{"formula": "Li2MgBr4", "sg": "Cmmm", "case": "Au atom occupying a Mg lattice site, 1 of 8 replaced", "xc": "PBEsol+SOC", "net spin magnetization integrated over the cell [Bohr magnetons]": 0.987, "maximum atom-resolved spin moment [Bohr magnetons]": 0.363, "magnitude of the largest atomic orbital magnetic moment [Bohr magnetons]": 0.187}
{"formula": "Rb3FeO3", "sg": "C2/m", "case": "F atom occupying an O lattice site (5-fold site), 1 of 12 replaced", "xc": "PBEsol", "substitution energy E_sub [eV]": -0.88}
{"formula": "BaPdZn2", "sg": "Cmcm", "case": "(001) surface, 15.1 Å film", "xc": "HSE06", "electronic density of states near the Fermi level (within about 0.2 eV) [states/eV per atom]": 0.445}
{"formula": "MgMnBi2S4Br2", "sg": "C2/m", "case": "(100) face, slab thickness = 12.5 Å", "xc": "HSE06", "remark": "not the ground state", "net spin moment [μB per atom]": 0.50}
{"formula": "TaNb2Rh3", "sg": "P4/mmm", "case": "vanadium atom occupying a Ta lattice site, 1 of 4 replaced", "xc": "OFR2", "electronic density of states near the Fermi level (within about 0.4 eV) [states/eV per atom]": 0.849}
{"formula": "Mo3Pd2N", "sg": "P4_132", "xc": "PBEsol", "mean atomic volume [Å3/atom]": 13.0, "measured": "volume 13.20 Å³/atom (diffraction)"}
{"formula": "BaCo2P2O8", "sg": "R-3", "case": "neutral P-on-Co antisite defect, 52-atom simulation cell", "xc": "r2SCAN+rVV10", "calculated gap between the highest occupied and lowest unoccupied levels [eV]": 0.885}
{"formula": "HfTaSnSe6", "sg": "Cm", "case": "ultrathin sheet, N = 2 layers", "xc": "HSE06+D3(BJ)", "calculated VBM–CBM gap [eV]": 0.00}
{"formula": "L12-ordered Au3Cu", "case": "Cr atom occupying an Au lattice site, 4.17% Cr-doped", "xc": "r²SCAN", "electronic density of states near the Fermi level (within about 0.4 eV) [states/eV per atom]": 0.286, "spin polarisation near the Fermi level [%]": -0.65, "net spin magnetization integrated over the cell [Bohr magnetons]": 4.097, "maximum atom-resolved spin moment [Bohr magnetons]": 3.820}
{"formula": "ScV3B8", "sg": "P6/mmm", "case": "neutral V-on-Sc antisite, 48-atom cell, from the pure elements", "xc": "SCAN+rVV10", "remark": "doubtful: it includes the strain energy of another functional's geometry", "energy of formation [eV]": 1.11}
{"formula": "ZrPd2O6", "sg": "P-31m", "case": "(11-20) face, slab thickness = 7.6 Å", "xc": "PBEsol", "surface energy [J/m²]": 1.70}
{"formula": "Mg2Rh2Zn", "sg": "P4/mbm", "xc": "PBEsol", "Hill-averaged shear modulus G_H [GPa]": 42.20, "E_Hill [GPa]": 112.2, "elastic constant C11 [GPa]": 174.1, "elastic constant C12 [GPa]": 119.6, "elastic constant C13 [GPa]": 83.35, "elastic constant C33 [GPa]": 114.2}